Computed values

Formula; Symmetry; System; Method; Remark; Result; expt.
GePd2Ru2Si3; #6; -; LDA; doubtful: it includes the strain energy of another functional's geometry; formation energy per atom -0.6 eV per atom; -
PtS2; -; two-dimensional crystal; HSE06; -; ionization potential (IP) 7.0 eV; -
ordered Si2.5Ge0.5C2; #8; -; PBE; -; formation energy per atom 0.1 eV per atom; -
ordered In0.75Ga0.25Se; #156; +2% biaxial strain in (0001), no Poisson relaxation; PBE+D3(BJ); doubtful: the gap is so narrow that the bands may be crossed or inverted; calculated band gap 0.1 eV; -
GaS; #166; +2.4% biaxial strain in (0001), no Poisson relaxation; PBE+D3(BJ); -; m_e* 0.17 mₑ; -
N3NbTi2; #164; -; PET-MAD-S 1.6 (machine-learned potential); without LO-TO splitting; top zone-centre optical mode 565 cm⁻¹; -
Mg2Sc; P63/mmc; on the lattice of Mg2Y; PBEsol; -; calculated band gap 0.0 eV; -
MoNbO8V2; #65; -; MS2; -; net spin moment 0.4 Bohr magnetons per atom; -
Ga4Al4NP7; Cm; +3.6% shear strain between [001] and [010]; LDA; -; "strain-induced change in total energy 4.258 meV/atom; σ_shear 2.038 GPa"; -
LuSiTi; #129; -; PBE; -; cell volume per atom 20 Å3/atom; -
B20 RuGe; P213; -; PBEsol; -; "Hill shear modulus 89.08 GPa; Young's modulus (Voigt–Reuss–Hill average) 232.4 GPa; elastic stiffness coefficient c11 273.7 GPa; elastic stiffness coefficient c12 160.3 GPa; elastic stiffness coefficient c44 120.6 GPa"; -
monoclinic HfO2; P21/c; -; GW (G0W0 from PBE); -; calculated minimum vertical band gap 5.737 eV; smallest direct gap 5.61 eV (monoclinic, powder, 300 K, diffuse reflectance)
AgNiSb2; #164; -; PBEsol; -; "electronic DOS in a window of about ±0.2 eV centered on the Fermi energy 0.378 states/eV per atom; average band velocity magnitude at E_F 7.086 10⁵ m/s"; -
ordered Si0.5Ge2.5N4; #6; biaxial ε_∥ = -1.5%, (001) plane; r²SCAN; -; "lattice parameter a 7.843 Å; lattice constant b 3.008 Å; c lattice constant 8.019 Å; mass per unit volume 5.060 g/cm3; mean nearest-neighbour distance 1.794 Å; min. Si–1NN distance 1.733 Å"; -
TiYZr2; #156; -; MACE-MPA-0 (machine-learned potential); -; lowest ω_opt(Γ) (< 0 if imaginary) 22.02 cm⁻¹; -
alpha-N4Si3; #159; -; PBE+D2; -; calculated minimum vertical band gap 4.725 eV; optical gap 5.6 eV (powder, diffuse reflectance edge)
rutile SnO2; P42/mnm; -; PBE; -; "mass per unit volume 6.611 g/cm3; mean nearest-neighbour distance 2.092 Å; lattice parameter a 4.832 Å; c lattice constant 3.243 Å; ⟨d⟩ from the Sn site to its 6 NNs 2.093 Å"; density 7 g/cm³ (cassiterite, synthetic), a = 4.738, c = 3.187 Å (tetragonal)
ordered In0.5Ga0.5Te; #123; -; PBEsol; -; cell volume per atom 27 Å3/atom; -
Zn2STe; R3m; +0.8% biaxial strain in the (0001) plane; HSE06@PBE; -; calculated band gap 1.2 eV; unstrained ZnS0.5Te0.5 (alloy): band gap 2.36 eV
sapphire (Al2O3); -; biaxial ε_∥ = -2.4%, (0001) plane; GLLB-SC; -; harmonic mean of the directional hole effective masses 1.379 mₑ; -
PdLi3; Pm-3m; -; MACE-MPA-0 (machine-learned potential); -; lowest ω_opt(Γ) (< 0 if imaginary) 183.2 cm⁻¹; -
Cd2SeTe; R3m; -; PBEsol; -; "mass per unit volume 5.748 g/cm3; mean nearest-neighbour distance 2.696 Å; lattice parameter a 4.452 Å; c lattice constant 87.12 Å; ⟨d⟩ from the Cd site to its 4 NNs 2.727 Å"; -
AlBiO6Sc2; #155; -; PBE; -; harmonic mean of the directional hole effective masses 3.734 mₑ; -
CaCl2; #166; with the lattice vectors of CdCl2; HSE06@PBE; -; calculated band gap 6.7 eV; unstrained CaCl2 (Pnnm): band gap 10.5 eV (single crystal, XPS and quantum yield)
N3Nb2V; #71; at 3 GPa; PW91; -; net spin moment 0.2 Bohr magnetons per atom; -
AlAs6Ga6Sb; #8; biaxial ε_∥ = +1.6%, (001) plane; PBEsol; -; cell volume per atom 24 Å3/atom; -
BaHfO6Sc2; #123; -; r²SCAN; doubtful; harmonic mean of the directional hole effective masses 1.053 mₑ; -
Al; Fm-3m; at 4 GPa; r²SCAN; -; "electronic DOS in a window of about ±0.2 eV centered on the Fermi energy 0.341 states/eV per atom; average band velocity magnitude at E_F 15.32 10⁵ m/s; Drude plasma energy ħω_p averaged over directions 12.37 eV; ρ_0λ averaged over transport directions 5.386 10⁻¹⁶ Ω m²"; Al (Fm-3m) at ambient pressure: plasma energy 12.5 eV (298 K, intraband Drude strength, optical), product of resistivity and mean free path 7.6 10⁻¹⁶ Ω m² (single crystal, by Fuchs' model, residual resistivity against thickness)
CaCu5; #191; with the lattice vectors of CaZn5; r²SCAN; -; electronic DOS in a window of about ±0.2 eV centered on the Fermi energy 0.403 states/eV per atom; -
Ga2Na; #139; -; PBEsol; -; cell volume per atom 20 Å3/atom; -
As2Fe2Sr; #139; -; PBEsol; -; formation energy per atom -0.6 eV per atom; -
Cs2O3Pb; #63; -; r²SCAN; -; calculated minimum vertical band gap 2.099 eV; -